First-principles data

Crystal, Symmetry, Case, lab value, Theory, Remark, Result
V5MoRu4 intermetallic, P4/mmm, -, -, DFT-PBEsol, -, bulk modulus B 269 GPa
ThCr2Si2-type LaCo2Si2, I4/mmm, -, volume 16.27 Å³/atom (diffraction), PET-OMat-S (machine-learned potential), -, atomic volume 16.1 Å3/atom
ordered Sn0.75Ge0.25, I-42d, lattice fixed to that of InSn3, -, DFT (r2SCAN), -, DOS near E_F (about ±0.2 eV) 0.496 states/eV per atom
Hf2NbGa2, P4/mbm, -, -, DFT-PBEsol, -, "stiffness matrix element C33 206.7 GPa; stiffness matrix element C44 111.2 GPa; Poisson's ratio ν_H in the Hill approximation 0.247; aggregate compressional wave velocity V_P 4.917 km s⁻¹; speed of sound (shear waves, polycrystal) 2.848 km s⁻¹; Debye temperature from elastic constants 359.7 K"
NaLaNiCuAs2, P-6m2, +0.8% biaxial strain in the (0001) plane, -, r2SCAN-L, -, DOS near E_F (about ±0.4 eV) 0.556 states/eV per atom
URh2Si2 (uranium rhodium silicide), Fmmm, "under biaxial strain of +2.25% in the (110) plane, other dimensions fixed", -, PBEsol+SOC, -, magnetic moment 0.00 μB/atom
MnNb2O6, P42/mnm, -, MnNb2O6 (Pbcn): volume 11.73 Å³/atom (diffraction), DFT-PBEsol, -, atomic volume 11.5 Å3/atom
LaCoH5 (lanthanum cobalt hydride), Immm, under an applied pressure of 8 GPa, -, HSEsol, "doubtful: the k-mesh, or the interpolation on it, may be too coarse", DOS near E_F (about ±0.2 eV) 0.052 states/eV per atom
LuAu2, P6/mmm, +2.4% uniaxial strain along [0001], -, vdW-DF-cx, -, DOS near E_F (about ±0.2 eV) 0.595 states/eV per atom; Fermi velocity averaged over the Fermi surface 6.116 10⁵ m/s; uniaxial normal stress (compression negative) 3.027 GPa
GeO2, P21/c, -, -, DFT (LDA), -, CBM effective mass 0.79 m₀
IrGe4, P3121, "-4.5% biaxial strain in the (0001) plane, other dimensions held", -, HISS, -, theoretical band-gap energy 0.00 eV
FeCo3Pd3 intermetallic, Cm, -, -, EAM (force field), -, bulk modulus B 185 GPa
PoAsBr, P3m1, -, -, PET-MAD-S 1.6+D3(BJ) (machine-learned potential), -, bulk modulus B 36 GPa
Au2ClF3, P-1, -, -, rVV10, -, direction-averaged hole mass m_h (harmonic mean) 1.285 m₀; polycrystalline shear modulus in the Voigt-Reuss-Hill approximation 7.60 GPa; isotropic Young's modulus in the Voigt–Reuss–Hill (VRH) scheme 20.99 GPa; highest phonon frequency at q = 0 for the cell used in the calculation 510.4 cm-1; Poisson's ratio ν_H in the Hill approximation 0.381
C4H8I4Sn, P-42_1c, under an applied pressure of 3 GPa, "C4H8I4Sn (P-421c) at ambient pressure: volume 19.25 Å³/atom (298 K, diffraction)", HSE06+D3(BJ), -, atomic volume 15.5 Å3/atom
HfSi4C5, R3m, -, -, DFT-PBEsol, -, theoretical band-gap energy 1.10 eV